Simulation summary

When zircon-type O4PSc is calculated with GW (G0W0@r2SCAN), the computed band gap is 8.01 eV. When it is measured, the optical gap is 7.0 eV (single crystal, excitonic). When AlTe3Y (#62) is calculated with r²SCAN, the computed band gap is 1.23 eV. We ran HSE on PbSb2O6-type O6Sb2Sr (#162) and found that its computed band gap is 4.83 eV. Experimentally, it has a band gap of 5.0 eV (powder, optical). When ScAlSi (Cmcm) is calculated with r²SCAN, the computed band gap is 0.00 eV. When CIn2La6 (#225) is calculated with r²SCAN, the computed band gap is 0.00 eV. We ran r²SCAN on Fe3Pd4 (I4/mmm) and found that its computed band gap is 0.00 eV. We ran evGW0 on BaTe3 (P-421m) and found that its computed band gap is 1.76 eV. We ran r²SCAN on Ba2S3 (#109) and found that its computed band gap is 1.87 eV. We ran r²SCAN on Cu3O6Sc (#65) and found that its computed band gap is 0.47 eV. When zircon-type BO4Ta is calculated with evGW0, the computed band gap is 5.88 eV. We ran HSE on InAl2P3 (Imm2) and found that its computed band gap is 2.20 eV. When MgCN2 (R-3m) is calculated with an optimally tuned hybrid, the computed band gap is 6.55 eV. When S2TeZn3 (#9) is calculated with G0W0 with spin-orbit coupling, the computed band gap is 2.80 eV. We ran HSE on Ga2O4Sr (#14) and found that its computed band gap is 4.93 eV. As measured, Ga2O4Sr (phase not stated) has an optical gap of 4.7 eV (optical absorption). We ran r²SCAN on TiW7 (P4/mmm) and found that its computed band gap is 0.00 eV. We ran HSE on glaserite-type K3Na(SeO4)2 (P-3m1) and found that its computed band gap is 6.02 eV.